First-principles data

Within DFT-LDA, Ge₂Sc₂Te₅ (P3̄m1) is found to have a mean atomic volume of 27.1 Å³ per atom.
PbFCl-type lanthanum oxide iodide was studied in GGA-PBE, where its mean atomic volume equals 29.4 Å³ per atom. Measurements on it find a volume of 26.12 Å³/atom (diffraction).
Hg₆SSe₅ (R3) was studied in GGA-PBEsol, where its mean atomic volume equals 28.2 Å³ per atom.
Within GGA-PBE, ordered Hf₀.₅Zr₀.₅O₂ (Cmmm) is found to have a mean atomic volume of 13.0 Å³ per atom.
Within MACE-MPA-0 (machine-learned potential), PtCo3GeSi3 (Pm) is found to have a mean atomic volume of 13.0 Å³ per atom.
titania (P4₂/nmc) was studied in CHGNet 0.3.0+D3(BJ) (machine-learned potential), where its mean atomic volume equals 10.0 Å³ per atom. Experimentally, TiO2 (P42/mnm) has a volume of 10.38 Å³/atom (diffraction).
Within GFN1-xTB (tight binding), ordered InP₀.₅As₀.₅ (P3m1) is found to have a mean atomic volume of 27.2 Å³ per atom.
NbW3S2Se6 (Cm) (-0.8% biaxial strain in the (001) plane) was studied in GFN1-xTB (tight binding), where its mean atomic volume equals 17.7 Å³ per atom.
Within optB88-vdW, I₂MoP₂W (Pmc2₁) is found to have a mean atomic volume of 23.8 Å³ per atom.
Co2NiCu2 (P3m1) (-1.5% uniaxial strain along [0001]) was studied in PET-OMat-S (machine-learned potential), where its mean atomic volume equals 11.1 Å³ per atom.
Within GGA-PBEsol, Co2Ni3Si10 (Immm) (+0.8% uniaxial strain along [010]) is found to have a mean atomic volume of 12.7 Å³ per atom.
6H-SiC (P63mc) (started as P63mc (form 2)) was studied in PBE+D3(BJ), where its mean atomic volume equals 10.3 Å³ per atom. As measured, SiC (P63mc) has a volume of 10.36 Å³/atom (6-layer polytype, diffraction).
Within r²SCAN, LaMg₃ (Fm3̄m) is found to have a mean atomic volume of 26.2 Å³ per atom. Measurements on LaMg3 (Fm-3m) find a volume of 26.29 Å³/atom (diffraction).
Within PET-OMAD-S (machine-learned potential), MoN₂Ti (P4/mmm) is found to have a mean atomic volume of 9.6 Å³ per atom.
Within r2SCAN+rVV10, NaCl-type caesium fluoride is found to have a mean atomic volume of 26.3 Å³ per atom. Measurements on it find a volume of 27.11 Å³/atom (diffraction).
Within GGA-PBEsol, AlSb₂Tl (P4̄m2) is found to have a mean atomic volume of 32.7 Å³ per atom.
H2Cd2SiO5 (Imm2) was studied in GGA-PBEsol, where its mean atomic volume equals 13.9 Å³ per atom.
Within PBE+D3(BJ), Cu2InAlS4 (I-4) (+1% biaxial strain in the (001) plane) is found to have a mean atomic volume of 19.9 Å³ per atom.
Hf₂S₇SeSn₂ (Cm) (-1% biaxial strain in the (001) plane) was studied in GGA-PBEsol, where its mean atomic volume equals 22.7 Å³ per atom.
AsGa₂In₄Sb₅ (P3m1) was studied in GGA-PBEsol, where its mean atomic volume equals 31.5 Å³ per atom.
Within PET-OMat-S (machine-learned potential), Co₂TaTi (P4/mmm) is found to have a mean atomic volume of 13.5 Å³ per atom.
InSb (P4/nmm) was studied in rev-vdW-DF2, where its mean atomic volume equals 27.6 Å³ per atom. Measurements on InSb (F-43m) find a volume of 34.12 Å³/atom (diffraction).
Na2Mn5O10 (P-1) was studied in PBE+U, where its mean atomic volume equals 12.8 Å³ per atom.
Within PET-OMAD-S (machine-learned potential), Pb2ZnS2Te (I4mm) (at 1.5 GPa) is found to have a mean atomic volume of 26.5 Å³ per atom.
CuO₄Zn₃ (C2/m) (-0.5% biaxial strain in the (001) plane) was studied in DFT-LDA, where its mean atomic volume equals 9.4 Å³ per atom.
Within GGA-PBE, Rb2Bi3 (Fmmm) is found to have a mean atomic volume of 44.6 Å³ per atom.
GeNiPdSi (Pmc2₁) (-2.4% uniaxial strain along [100]) was studied in DFT-LDA, where its mean atomic volume equals 13.5 Å³ per atom.
Hg₄MgSeTe₄ (R3m) was studied in GGA-PBEsol, where its mean atomic volume equals 33.3 Å³ per atom.
C₂HfSi (R3m) was studied in GGA-PBEsol, where its mean atomic volume equals 13.0 Å³ per atom.
Within rev-vdW-DF2, S₂Sb₂SnTe₂ (R3m) (-1.2% biaxial strain in the (0001) plane) is found to have a mean atomic volume of 27.7 Å³ per atom.
Within GGA-PBEsol, B1-molybdenum mononitride is found to have a mean atomic volume of 9.9 Å³ per atom. When MoN (P63mc) is measured, the volume is 10.01 Å³/atom (diffraction).
Within GGA-PBE, ZrMoN2 (P-6m2) (+1% biaxial strain in the (0001) plane) is found to have a mean atomic volume of 13.1 Å³ per atom.